- HfZrSe2Te2 (P-3m1), neutral Te on the Se site (next to 3 Hf), 48-atom cell, from the pure elements: optB88-vdW (remark: doubtful: it includes the strain energy of another functional's geometry) E_form 0.88 eV
- Au2Cu2Sn (I4mm), substitutional Cd on the Au site (10-fold site), 1 in 10: N12 electronic DOS in a window of about ±0.4 eV centered on the Fermi energy 0.290 states/eV per atom
- ordered CdS0.5Se0.5 (Pm), substitutional In on the Cd site (site 1 of 6), 1 in 12: PBEsol substitution energy 0.73 eV
- scheelite-type SrMoO4 (I4_1/a), substitutional Ni on the Mo site, 1 in 4: r2SCAN+rVV10 M_tot per cell 4 μ_B, largest atomic spin magnetic moment 1.495 μ_B
- Zr5AgSn3 (P6_3/mcm), substitutional Cd on the Ag site, 1 in 4: PET-OMAD-S (machine-learned potential) substitution energy -0.17 eV
- In6CP2 (P-1): r²SCAN length of lattice vector a 3.779 angstrom, b-axis length 6.442 angstrom, lattice parameter c 8.386 angstrom, density ρ 6.507 g/cc, mean nearest-neighbor separation 2.527 angstrom, average nearest-neighbor distance around P (CN = 6) 2.709 angstrom
- kyanite (Al2SiO5) (P-1): DD-r2SCANH calculated largest Eg near the Fermi energy 9.934 eV, calculated E_LUMO − E_HOMO 9.934 eV [measured: band gap = 9.4 eV (kyanite, 300 K, normal-incidence specular reflectance)]
- C15 NbCr2, substitutional Ir on the Nb site, 1 in 8: rev-vdW-DF2 electronic DOS in a window of about ±0.4 eV centered on the Fermi energy 1.158 states/eV per atom
- LaAuZn2 (Cmcm), (001) surface plane, 6.8 Å film: r2SCAN+D3(BJ)-ATM (remark: doubtful: it includes the strain energy of another functional's geometry) surface energy γ 1.20 J/m²
- Sc5Ru4In (P4/mmm), (101) surface, 9.4 Å film: MACE-MPA-0 (machine-learned potential) surface energy γ 1.87 J/m²
- Sc4IrCoNi2 (R-3m), (11-20) surface plane, 6.6 Å film: GAM electronic DOS in a window of about ±0.2 eV centered on the Fermi energy 0.762 states/eV per atom
- LaSnSe (I4/mmm), (100) surface plane, 8.4 Å film: r²SCAN electronic DOS in a window of about ±0.2 eV centered on the Fermi energy 0.519 states/eV per atom
- Ti2Ta, thin film exposing the (10-11) face, about 9 Å thick: SOGGA electronic DOS in a window of about ±0.2 eV centered on the Fermi energy 1.851 states/eV per atom
- Nb2Ru (P-3m1), neutral Nb vacancy (next to 2 Nb and 6 Ru), 54-atom cell, Ru-rich: r2SCAN+SOC E_form 2.65 eV
- MgZn2S3 (Imm2), (010) surface plane, 5.8 Å film: r²SCAN CBM depth below vacuum 3.61 eV
- ZrSiC2 (P3m1), neutral C vacancy (4-fold site), 36-atom cell, from the pure elements: PET-OMat-S (machine-learned potential) E_form 0.11 eV
- L12 YPd3 (Pm-3m): PBEsol enthalpy of formation -0.86 eV per atom [measured: formation enthalpy = -316 kJ/mol (direct synthesis calorimetry)]
- MnIn2GeO6 (R3): PBEsol electronic DOS in a window of about ±0.4 eV centered on the Fermi energy 0.201 states/eV per atom, electron spin polarization in an energy window around EF 96.09 %, largest atomic spin magnetic moment 4.139 μ_B
- PbSnSSe (Pm): r2SCAN+rVV10 mean layer spacing 11.63 angstrom
- ThIrBi (F-43m), (110) surface, 12.0 Å film: r²SCAN work function φ 3.56 eV
- ordered InP0.125As0.875 (R3m): MACE-MPA-0 (machine-learned potential) Hill-averaged shear modulus GH 21.38 GPa, E_VRH 56.72 GPa, elastic tensor component C11 89.81 GPa, elastic tensor component C12 40.07 GPa, elastic tensor component C13 33.65 GPa, elastic tensor component C33 96.52 GPa
- 4H-ZnS, substitutional Sc on the Zn site (site 2 of 2), 1 in 16: PBEsol+SOC (remark: doubtful: the moment doesn't fit the electron count, so bands are partly filled on this k-mesh) M_tot per cell 0.894 μ_B, largest atomic spin magnetic moment 0.480 μ_B, largest magnitude of the atomic orbital moment μL 0.008 μ_B
- Ca4InSb (P4/mmm), (101) surface, 17.2 Å film: MS-PBEl electronic DOS in a window of about ±0.2 eV centered on the Fermi energy 0.254 states/eV per atom
- CaZn2Bi2 (P-3m1), (11-20) surface plane, 9.1 Å film: HSE06 CBM depth below vacuum 3.08 eV